Computed values

Calculations on the (230) surface of Zn2AlPN4 (space group No. 7) with r2SCAN (remark: may be polar) yield an E_surf of 1.9 J/m^2.
Calculations on the (-122) surface of Y2MgNSe2F (space group No. 2) with r2SCAN (remark: on (−122), next to N and Y) yield an activation barrier Ea for dissociative adsorption of H2(g) calculated with the r2SCAN functional of 0.19 eV, a dissociation barrier of adsorbed H2 (r2SCAN) of 0.36 eV, an ETS for H2 dissociation in r2SCAN of 0.19 eV and a r2SCAN dissociative adsorption energy of H2 (adjacent fragments) of -0.29 eV.
Calculations on Pd2Cu (space group No. 71) with r2SCAN yield an E_f of -0.1 eV per atom.
Calculations on TiB3O6 (space group C2/m) with HSE06 yield a calculated band gap Eg of 3.1 eV.
Calculations on Cs2Mg24Te25 (space group I-4m2) with r2SCAN+rVV10 yield a weighted surface energy γ̄ (Wulff shape) of 0.29 J/m^2, a fractional area of the dominant set of symmetry-equivalent faces on the Wulff polyhedron of 56 %, a flatness of the Wulff construction of 2.62, an elongation of the equilibrium morphology of 1, an ECS sphericity of 0.73 and an E_f of a 5 nm nanoparticle of -0.935 eV per atom.
Calculations on the V_Ba (q = 0) defect in BaPtSn2 (space group No. 63) (barium chemical potential at its upper limit) with r2SCAN yield a formation energy E_f of 2.8 eV.
With HSE06+D3, we obtain for Sr2(CO3)(OH)2 (space group Cmcm) a V/N of 13 Å³/atom.
With r2SCAN, we obtain for NaFe4As2 (space group No. 136) a largest atomic magnetic moment of 2.80 Bohr magnetons, a Js of 0.00 T, a magnitude of the spin polarisation of the Fermi-level density of states of 0.00 % and an energy of the lowest non-ferromagnetic order relative to the ferromagnetic state of -52 meV per magnetic atom.
Calculations on CsLiO (space group P4/nmm) with optB86b-vdW yield a V/N of 18 Å³/atom.
With r2SCAN, we obtain for gamma-Bi2MoO6 a self-trapping energy of the electron polaron of 0.37 eV and an electron polaron level below the CBM of 0.91 eV.
With r2SCAN+U, we obtain for Ni16MnSi7O32 (space group No. 111) an elastic shear modulus of 100 GPa and a tensile modulus of 261 GPa.
Calculations on K2Ag (space group P63/mmc) with r2SCAN+rVV10 yield an E_f of 0.2 eV per atom.
With r2SCAN, we obtain for La12ScPd11AgSn11 (space group No. 38) a largest atomic magnetic moment of 0.14 Bohr magnetons, a Js of 0.01 T and a magnitude of the spin polarisation of the Fermi-level density of states of 5 %.
Calculations on GaAsO4 (space group No. 62) with G0W0@r2SCAN yield a calculated Eg^G₀W₀ of 5.54 eV.
With HSE06, we obtain for RhNbO4 (space group No. 113) a calculated band gap Eg of 2.8 eV.
With r2SCAN, we obtain for Cu2Sb-type MnAlGe a V/N of 15 Å³/atom. In experiments on it, the volume is 15.15 Å³/atom (diffraction).
With PBEsol, we obtain for the (211) surface of LuRh2Pb (space group No. 225) a workfunction of 3.8 eV.
Calculations on the (111) surface of Tl4SeCl2 (space group No. 122) with r2SCAN+rVV10 yield an E_surf of 0.3 J/m^2.
Calculations on InAsO4 (space group No. 60) with HSE06 yield a calculated band gap Eg of 3.5 eV.
Calculations on InTe2 (space group No. 164) with r2SCAN+rVV10 yield a magnetic moment of 0.0 Bohr magnetons per atom.
Calculations on the (20-1) surface of Rb3Er2SbS6 (space group C2/m) with r2SCAN yield an E_surf of 0.4 J/m^2.
Calculations on Ru2ZnSi (space group No. 225) with r2SCAN, with faces that a learned potential relaxed and DFT didn't yield a formation energy of a 5 nm nanoparticle from MLIP-relaxed slabs (no DFT relaxation) of -0.122 eV per atom.
With HSEsol, we obtain for Y3BiO6 (space group No. 148) a V/N of 15 Å³/atom.
Calculations on HgOsO4 (space group No. 65) with r2SCAN yield a density ρ of 9.34 g/cm3, an E_hull (compound itself excluded from the hull) of 72 meV atom⁻¹ and an atomisation energy per atom of 4.13 eV per atom.
With r2SCAN, we obtain for NbFeGa2 (space group Pbam) a magnetic moment of 0.0 Bohr magnetons per atom.
With r2SCAN, we obtain for Na3Li4SrAg2Mg2Te8 (space group C2) a magnetic moment of 0.0 Bohr magnetons per atom.
Calculations on Hf5Sn2N4 (space group P-6m2) with r2SCAN yield a compression modulus of 168 GPa.
Calculations on Ti4Hg4C3 (space group P-3m1) (no spin) with r2SCAN yield a V/N of 15 Å³/atom.
With r2SCAN+rVV10, we obtain for the (101) surface of RbReO4 (space group No. 60) an E_surf of 0.2 J/m^2.
With HSE06, we obtain for Ca2InNb3O10 (space group No. 11) a calculated band gap Eg of 1.5 eV.
With r2SCAN+rVV10, we obtain for Sc5PbB8Bi (space group No. 156) a calculated band gap Eg of 0.0 eV.
Calculations on Al4Sb3As (space group No. 215) with r2SCAN+rVV10 yield a compression modulus of 61 GPa.